DFT results

| Compound | Symmetry | Case | Functional | Remark | Result | expt. |
|---|---|---|---|---|---|---|
| Nb2GaP | R-3m, rhombohedral | - | r2SCAN | - | density 6.960 g/cm³; mean distance to the nearest neighbour 2.513 Å; lattice constant a 3.557 Å; lattice constant c 18.71 Å; mean distance from the Nb site to its 6 nearest neighbours 2.586 Å | - |
| TaTiRu3 | Cmcm, orthorhombic | - | rev-vdW-DF2 | doubtful: it includes the strain energy of another functional's geometry | formation energy -0.4 eV/atom | - |
| Ti3Si | I4/mmm | on the lattice of Ti3Ge | PET-OMat-S (machine-learned potential) | without LO-TO splitting | highest zone-center phonon frequency 295 cm-1 | - |
| BaSr3SiGe3 | Pmm2, orthorhombic | - | vdW-DF-cx | - | volume 29 Å³/atom | - |
| Al3Ga2P3Se3 | Pmm2, orthorhombic | - | r2SCAN | - | hole mass (harmonic mean over directions) 0.809 m_e; highest zone-centre vibration of the computed cell 452.4 cm⁻¹; energy of mixing from Ga5P3Se3 and Al5P3Se3 in the Pmm2 structure -8.620 meV/atom | - |
| Zn2LaSi2 | P4/mmm, tetragonal | - | PET-OMAD-S (machine-learned potential) | - | volume 18 Å³/atom | - |
| SrCa3Ag6In2 | R3m, rhombohedral | - | PET-MAD-S 1.6 (machine-learned potential) | - | elastic constant C44 15.22 GPa; Poisson's ratio (Hill average) 0.322; longitudinal speed of sound in a polycrystal 3.412 km/s; transverse speed of sound in a polycrystal 1.749 km/s; elastic Debye temperature 203.3 K | - |
| MnGeF6 | P-1, triclinic | - | PBEsol | - | bulk modulus 19 GPa | - |
| B8P3As4Sb | Pm | - | r2SCAN | - | density 4.646 g/cm³; mean distance to the nearest neighbour 2.009 Å; lattice constant a 5.827 Å; lattice constant b 3.358 Å; lattice constant c 11.14 Å; β of the conventional cell 99.97 ° | - |
| LiMgSb | P63mc, hexagonal | - | PET-OMat-S+D3(BJ) (machine-learned potential) | - | bulk modulus 36 GPa | - |
| MgAl2B6 | R-3m, rhombohedral | - | HSE06 | - | theoretical band gap 0.0 eV | - |
| SrAuBi | P-6m2, hexagonal | - | r2SCAN | - | volume 31 Å³/atom | SrAuBi (P63/mmc): volume = 28.80 Å³/atom (diffraction) |
| Ir2Ni | P-3m1, trigonal | -2% uniaxial strain along [11-20] | PBEsol | - | density of states within about 0.2 eV of the Fermi level 1.292 states/eV per atom; mean Fermi velocity 3.906 10⁵ m/s; largest spin moment on one atom 0.062 μB; energy relative to the unstrained cell 8.976 meV/atom; uniaxial stress, positive in tension -11.37 GPa | - |
| CaCu2SiS4 | I-42m, tetragonal | +1.6% uniaxial strain along [100], other dimensions held | r2SCAN | - | mean distance to the nearest neighbour 2.267 Å; shortest distance from Si to its first shell of neighbours 2.134 Å; longest distance from Si to its first shell of neighbours 2.134 Å | - |
| MgHgZnTe3 | Cm, monoclinic | - | r2SCAN+D3(BJ) | - | formation energy -0.6 eV/atom | - |
| Pt3Al | Fm-3m, cubic | - | rev-vdW-DF2 | - | lowest optical phonon at the zone centre (negative if imaginary) 73.60 cm⁻¹ | - |
| NbNi2Al | P4/mmm | - | MS-B86bl | - | volume 13 Å³/atom | - |
| MgHgTe2 | Pmn21, orthorhombic | - | BLYP | - | shear modulus (Hill average) 12.27 GPa; Young's modulus (Hill average) 32.17 GPa; Poisson's ratio (Hill average) 0.311; longitudinal speed of sound in a polycrystal 2.917 km/s; transverse speed of sound in a polycrystal 1.528 km/s | - |
| NiAl3 | C2/m | +2% uniaxial strain along [100] | vdW-DF2 | doubtful: it relaxed to a cell whose proportions differ from the given one's by over 8% | density of states within about 0.2 eV of the Fermi level 0.458 states/eV per atom; mean Fermi velocity 6.723 10⁵ m/s; energy relative to the unstrained cell 1.483 meV/atom; uniaxial stress, positive in tension 1.075 GPa | - |
| Nb2CuCS2 | P3m1, trigonal | at 7.5 GPa | LAK | - | theoretical band gap 0.0 eV | - |
| IrNiGe4 | P4/mmm, tetragonal | - | MACE-MPA-0 (machine-learned potential) | - | lowest optical phonon at the zone centre (negative if imaginary) 84.22 cm⁻¹ | - |
| L11 PtCu | R-3m | at 9 GPa | TM | - | density of states within about 0.2 eV of the Fermi level 0.404 states/eV per atom; mean Fermi velocity 7.720 10⁵ m/s | - |
| AgCuIn2Te4 | I-42m, tetragonal | - | HSEsol | - | theoretical smallest direct gap 0.578 eV | - |
| InAl2P2Sb | P3m1, trigonal | - | r2SCAN | - | lattice constant a 4.098 Å; lattice constant c 10.24 Å; density 3.929 g/cm³; mean distance to the nearest neighbour 2.479 Å | - |